First-principles data

ZrNb4 (C2/m) by HSE06 => calculated band gap 0.0 eV
OsRhPtNi (Pmmm, #47) by HSE06 => calculated band gap 0.0 eV
NiC2N2SeS (Cm, #8), magnetic moments in a 120° spiral by rev-vdW-DF2 (remark: doubtful) => energy relative to the parallel start 8.294 meV per Ni atom
Ni3Si (Pm-3m, #221) by LDA => volume 10 Å³/atom
CrB3 (R-3m, #166) by TM => density of states within about 0.2 eV of the Fermi level 0.163 states/eV per atom
Li2AgAuAs4 (P1, #1) by PET-MAD-S 1.6 (machine-learned potential) => shear modulus (Hill average) 15.79 GPa, Young's modulus (Hill average) 41.72 GPa, Poisson's ratio (Hill average) 0.321, longitudinal speed of sound in a polycrystal 3.104 km/s, transverse speed of sound in a polycrystal 1.594 km/s, elastic Debye temperature 193.7 K
CH6BF4N3 (R3m, #160) by rVV10 (remark: doubtful) => hole mass (harmonic mean over directions) 3.657 m_e
La2TiZnAs2O2 (P-4m2, #115), +1.5% [100] uniaxial strain by LDA => calculated band gap 0.0 eV
BaRhTeO6 (P312, #149) by MACE-MPA-0 (machine-learned potential) => lowest optical phonon at the zone centre (negative if imaginary) 85.25 cm⁻¹
TiCrIrZn (F-43m, #216), -3% [001] uniaxial strain by rSCAN => net magnetic moment 0.7 μB/atom
beta-KrF2 (P4_2/mnm, #136) by HSE06+D3 => volume 21 Å³/atom
WMoS4 (Cm, #8) by PET-OMat-S (machine-learned potential) (remark: doubtful: it includes the strain energy of another functional's geometry) => formation energy -0.8 eV/atom
CsCoCl3 (P6_3/mmc, #194), +2.25% (0001) biaxial strain by PBEsol => density of states within about 0.2 eV of the Fermi level 0.903 states/eV per atom, spin polarisation near the Fermi level -98.28 %, largest spin moment on one atom 2.434 μB, energy relative to the unstrained cell 2.570 meV/atom, mean in-plane stress, positive in tension 0.771 GPa; vs measured: CsCoCl3 (P63/mmc): ordered moment 3.11 μB (for Co, extrapolated to 0 K, by neutron diffraction, on a single crystal)
Hf2SiGe (Pmc2_1, #26) by PET-OMat-S (machine-learned potential) => formation energy -0.7 eV/atom
GaAlAs2 (C2/m, #12) by PBEsol+D3 => volume 23 Å³/atom
C20H14F4O4 (P-1, #2), P = 0.5 GPa by r2SCAN+D3(BJ) => lattice constant a 3.881 Å, lattice constant c 10.44 Å, density 1.647 g/cm³, mean distance to the nearest neighbour 1.174 Å, shortest distance from C to its first shell of neighbours 1.078 Å, longest distance from C to its first shell of neighbours 1.494 Å
Hf4CB (I4_1md, #109), at the lattice parameters of Hf4CN by optB86b-vdW => calculated band gap 0.0 eV
BiAsSe3 (R3m, #160) by HSE06+D3 => lattice constant a 3.932 Å, lattice constant c 28.89 Å, density 6.707 g/cm³, mean distance to the nearest neighbour 2.743 Å
ScHf3Co8 (R3m, #160) by PBEsol => volume 13 Å³/atom
Pb4STe3 (R-3m, #166) by GW (G0W0@r2SCAN) => calculated band gap 0.8 eV
BaSnO3 (R-3, #148) by AM05 => volume 16 Å³/atom; vs measured: BaSnO3 (Pm-3m): volume 13.87 Å³/atom (diffraction)
PdRu6 (R-3m, #166) by PET-OMAD-S (machine-learned potential) => elastic constant C44 134.1 GPa, Poisson's ratio (Hill average) 0.269, longitudinal speed of sound in a polycrystal 6.411 km/s, transverse speed of sound in a polycrystal 3.603 km/s, elastic Debye temperature 500.9 K
Ni2CoCuIn2 (P3m1, #156), at the lattice parameters of Ni2AgCuIn2 by r²SCAN => density of states within about 0.2 eV of the Fermi level 0.466 states/eV per atom, spin polarisation near the Fermi level -6.52 %, largest spin moment on one atom 1.695 μB
CeYAg4In2 (P4/mmm, #123) by SOGGA11 (remark: doubtful) => density of states within about 0.2 eV of the Fermi level 1.090 states/eV per atom, largest spin moment on one atom 0.573 μB